Simulation summary

Calculations on MoP2 (Cmc21, No. 36) (biaxially strained by -0.8% in the (001) plane) with HSE06 yield a computed band gap E_g of 0.0 eV. When unstrained MoP2 (orthorhombic Cmc21) is measured, the band gap is 0 eV (metallic, no gap).
Calculations on Ta2CoB2 (Immm) with LDA yield a computed band gap E_g of 0.0 eV.
With HSE06, we obtain for NaCa2GaO4 (I-42m) a computed band gap E_g of 4.6 eV.
Calculations on C3H3IN2O3 (P21/m) with r2SCAN+rVV10 yield a computed band gap E_g of 3.0 eV.
Calculations on Bi2SnO5 (Cmc21, No. 36) with HSE06 yield a computed band gap E_g of 2.9 eV.
Calculations on ferroelectric LiTaO3 (R3c, No. 161) with PBEsol yield a computed band gap E_g of 3.7 eV. When it is measured, the band gap is 4.8 eV (powder, UV-vis diffuse reflectance).
With PBE0, we obtain for Sn2Pb2SSe3 (P3m1, No. 156) a computed band gap E_g of 2.1 eV.
With HSE06, we obtain for Lu2SSe2 (C2/m, No. 12) (C2/m configuration) a computed band gap E_g of 2.3 eV.
Calculations on SnGeSi8 (Imm2, No. 44) with r2SCAN yield a computed band gap E_g of 0.4 eV.
Calculations on FeS (P-6m2) (on the lattice of TiS) with PBEsol+DMFT yield a computed band gap E_g of 0.0 eV. Experimentally, FeS (P-62c) has a band gap of 0.1 eV (p-type).
Calculations on La6Co2Pt (P-31m, No. 162) with HISS yield a computed band gap E_g of 0.0 eV.
Calculations on BaSrTi2Sn4O12 (I4mm, No. 107) (biaxially strained by -2% in the (001) plane) with M06-2X yield a computed band gap E_g of 5.3 eV.
With HSE06, we obtain for Mo2Cu3 (P4/nmm) a computed band gap E_g of 0.0 eV.
With HSE06, we obtain for Ti8Si2C3N (Cm, No. 8) (applied [001]–[010] shear of +3%) a computed band gap E_g of 0.0 eV.
Calculations on Cd2SnGeAs4 (Aem2, No. 39) with r2SCAN yield a computed band gap E_g of 0.0 eV.
With EV93, we obtain for CaLaIr4As4 (P4/mmm) (+4.5% biaxial strain in the (001) plane) a computed band gap E_g of 0.0 eV.
With PBEsol, we obtain for VMo3B4 (P-1, No. 2) a computed band gap E_g of 0.0 eV.
With HSE06, we obtain for CuAlOSe (P4/nmm, No. 129) (at 2 gigapascals) a computed band gap E_g of 0.0 eV.
With HSE06, we obtain for Rb2CdGeSe4 (I-4, No. 82) (applied [100]–[001] shear of +4.5%) a computed band gap E_g of 2.5 eV.
With AM05, we obtain for O3-NaScO2 (R-3m, No. 166) (applied [0001]–[1-100] shear of +2.25%) a computed band gap E_g of 4.0 eV.
Calculations on CuGa2PSe2 (I-4m2, No. 119) with HSE06 yield a computed band gap E_g of 1.3 eV.
Calculations on Fe14AlSn (Cmmm, No. 65) with HSE06 yield a computed band gap E_g of 0.0 eV.
With optB88-vdW, we obtain for C26H8I2F14N2O4 (P-1, No. 2) a computed band gap E_g of 1.7 eV.
Calculations on C22I14 (C2/m, No. 12) with HSE06+D3 yield a computed band gap E_g of 2.1 eV.
Calculations on In5C3N (P63mc) with revPBE0 yield a computed band gap E_g of 0.4 eV.
Calculations on Sr2HfSbO6 (P21/c, No. 14) with PBEsol yield a computed band gap E_g of 0.0 eV.
Calculations on CuCoSnSe4 (Imma, No. 74) (biaxially strained by +1% in the (001) plane) with SCAN+rVV10 yield a computed band gap E_g of 0.4 eV.
With HSE06+D3(BJ), we obtain for SnW2Se8 (P-3m1, No. 164) a computed band gap E_g of 0.0 eV.
With evGW@r2SCAN, we obtain for Al5InP2As4 (P3m1, No. 156) (under uniaxial strain of -1% in the [1-100] direction) a computed band gap E_g of 1.2 eV.
Calculations on YAgSSe (P21, No. 4) (at 6 gigapascals) with r2SCAN yield a computed band gap E_g of 1.3 eV.
Calculations on Zr2Hf2PtSe10 (P3m1) with rev-vdW-DF2 (remark: doubtful: the gap is so narrow that the bands may be crossed or inverted) yield a computed band gap E_g of 0.0 eV.
With r2SCAN+D3(BJ), we obtain for In3Te4 (R-3m, No. 166) (applied [11-20]–[0001] shear of +2.25%) a computed band gap E_g of 0.0 eV.